Calculated properties

Formula; Symmetry; System; Theory; Remark; Result; measured
monoclinic Nb₃W₃Co₆Ag; Cm, #8; under +6.75% shear between [010] and [001]; r2SCAN meta-GGA; -; "average nearest-neighbor distance 2.456 Å; shortest Co–neighbor distance in the first coordination shell 2.361 Å; largest Co–ligand distance in the first coordination shell 3.214 Å"; -
pyrite-type ZnSe₂; Pa3̄, #205; -; PET-MAD-S 1.6 (machine-learned potential); -; incompressibility 63 GPa; -
GdEu2Rh7B2; P63/mmc; -; PBE+U; -; ΔHf -0.54 eV/atom; -
tetragonal K₃TaO₈; I4̄2m, #121; (001) biaxial strain, ε = +0.75%; r²SCAN+D3(BJ)-ATM; -; "strain-induced change in total energy 0.557 meV/atom; mean in-plane stress σ∥ (positive = tensile) 0.812 GPa"; -
orthorhombic Li₂GeMn₃O₈; Cmc2₁, #36; -; r2SCAN meta-GGA; -; net magnetization 0.00 μ_B/atom; -
trigonal SbGaP₂; P3m1, #156; -; vdW-DF-cx; -; calculated energy band gap 0.00 eV; -
hexagonal LiBaAs; P6̄m2, #187; (0001) biaxial strain, ε = +2.4%; RPBE; -; V/N 30.1 A^3/atom; -
M'-type YTaO₄; -; (010) biaxial strain, ε = +1%; DFT-LDA; doubtful: the result may have an error that comes from the set-up or the analysis; electron effective mass 1.74 m_e; -
trigonal ordered In₀.₂₅Ga₀.₇₅N; P3m1, #156; under biaxial strain of +1% in the (0001) plane, other dimensions fixed; GFN1-xTB (tight binding); -; "strain-induced change in total energy 1.884 meV/atom; mean in-plane stress σ∥ (positive = tensile) 2.085 GPa"; -
ZrWAlC; P-3m1; P3m1 order with 17% unlike pairs; DFT (PBEsol); -; V/N 14.8 A^3/atom; -
trigonal GaAl₂N₃; P3m1, #156; ordering with P3m1 symmetry, 17% of pairs unlike; DFT (PBEsol); -; V/N 10.8 A^3/atom; -
BSb; F-43m; -; DFT (PBEsol); -; static relative permittivity 12.0; -
TiSiO4; I41md; +1.5% biaxial strain in the (100) plane; DFT (PBE); -; "directionally averaged hole effective mass (harmonic mean) 1.643 m_e; strain-induced change in total energy 7.344 meV/atom; mean in-plane stress σ∥ (positive = tensile) 8.265 GPa"; -
M-type LuTaO4; C2/c; -; DFT (PBEsol); doubtful; "b lattice parameter 10.78 Å; avg. NN distance at the Lu site (8 neighbors) 2.309 Å"; -
orthorhombic Pb₂BiTaO₆; Amm2, #38; -; rSCAN; -; calculated min. direct gap 2.193 eV; -
PtAs2; Pnnm; -; PET-OMat-S (machine-learned potential); -; V/N 19.3 A^3/atom; PtAs2 (Pa-3): volume 17.70 Å³/atom (diffraction)
HfSnO4; P21/m; +1% biaxial strain in the (010) plane, other dimensions held; DFT (PBEsol); -; "average nearest-neighbor distance 2.041 Å; shortest Hf–neighbor distance in the first coordination shell 2.012 Å; largest Hf–ligand distance in the first coordination shell 2.364 Å"; -
Co; Fm-3m; -; DFT (PBE); doubtful; "ρ 9.544 g cm⁻³; average nearest-neighbor distance 2.439 Å; a-axis length 3.449 Å; avg. NN distance at the Co site (12 neighbors) 2.439 Å"; density 8.8 g/cm³ (fcc, 298 K), a = 3.54 Å (fcc, 300 K)
w-AlN; -; keeping the GaN lattice; DFT (PBEsol); -; calculated energy band gap 3.49 eV; unstrained AlN (wurtzite, P63mc): band gap 6.2 eV (300 K, direct)
monoclinic Sn₄Ge₃Si₅; Cm, #8; -; SevenNet-l3i5 (machine-learned potential); -; incompressibility 55 GPa; -
orthorhombic ordered Na₀.₇₅Li₀.₂₅Br₀.₂₅Cl₀.₇₅; Imm2, #44; -; DFT (PBE); -; relative energy E_rel (reference: R3m ordering) 1.325 meV/atom; -
tetragonal AlNbO₄; P4̄m2, #115; pressurized to 20 GPa; DFT (PBEsol); doubtful; directionally averaged hole effective mass (harmonic mean) 1.145 m_e; -
Al2PAs; P-4m2; -; PET-MAD-S 1.6 (machine-learned potential); -; V/N 21.7 A^3/atom; -
Hf2Ni3Si4; Cmce; +3% biaxial strain in the (001) plane, other dimensions held; DFT (PBE); -; "electronic DOS in a window of about ±0.4 eV centered on the Fermi energy 0.439 states/eV per atom; strain-induced change in total energy 27.80 meV/atom; mean in-plane stress σ∥ (positive = tensile) 10.20 GPa"; -
cubic Bi₂TiAlO₆; Fm3̄m, #225; -; SevenNet-l3i5 (machine-learned potential); without LO-TO splitting; top zone-centre optical mode 773 cm^-1; -
orthorhombic Pb₂HgSe₂Te; Immm, #71; -; r2SCAN meta-GGA; -; V/N 29.1 A^3/atom; -
rhombohedral MnZnO₃; R32, #155; (0001) biaxial strain, ε = -3%; DFT-LDA; doubtful; directionally averaged hole effective mass (harmonic mean) 3.556 m_e; -
rock-salt ScAs; Fm-3m; -; DFT (PBE); -; V/N 20.6 A^3/atom; volume 20.39 Å³/atom (diffraction)
monoclinic FeNiO₂; C2/m, #12; (100) biaxial strain, ε = +1%; DFT (PBE); -; net magnetization 0.00 μ_B/atom; -
monoclinic Au₂BiSbS₄; Cc, #9; -; PBE+D4; -; directionally averaged hole effective mass (harmonic mean) 0.643 m_e; -
monoclinic InGaAlP₃; Cm, #8; -; r2SCAN meta-GGA; -; calculated min. direct gap 2.023 eV; -
hexagonal MgCuP; P6̄2m, #189; -; DFT (PBE); -; incompressibility 94 GPa; -